Simulation summary

tetragonal Mn₄BBi₂ (space group I4/m) was studied in r2SCAN, where its formation enthalpy equals -0.01 eV/atom.

monoclinic AgNiO₂ (space group Cm) was studied in r2SCAN (remark: the magnetic order is undecided), where its largest atomic magnetic moment equals 1.21 Bohr magnetons, its saturation magnetization equals 0.11 T, its abs(P(EF)) equals 85 % and its ferromagnetic stabilization energy relative to the lowest competing magnetic order equals 0.0 meV per magnetic atom. In experiments on AgNiO2 (2H hexagonal, charge-ordered sqrt3 x sqrt3 cell, P6322), the ordered moment is 1.522 μB (for Ni, 4 K, neutron powder diffraction).

Within r²SCAN, against HSE06's band edges, the point defect Hᵢ in monoclinic SrAuO₂ (space group C2/m) is found to have a donor ionisation energy (EC − ED) of 1.32 eV, an energy separation between the deepest defect level and the nearest band edge of 1.32 eV, an acceptor level above the VBM of 1.56 eV and an E_f(H_i⁺) at the VBM referenced to H₂(g) of -0.75 eV.

Within r²SCAN+rVV10, tetragonal SnPBr (space group P4₁) is found to have a density ρ of 4.30 g/cm3, an energy relative to competing phases of 66 meV/atom and an E_coh of 3.21 eV/atom.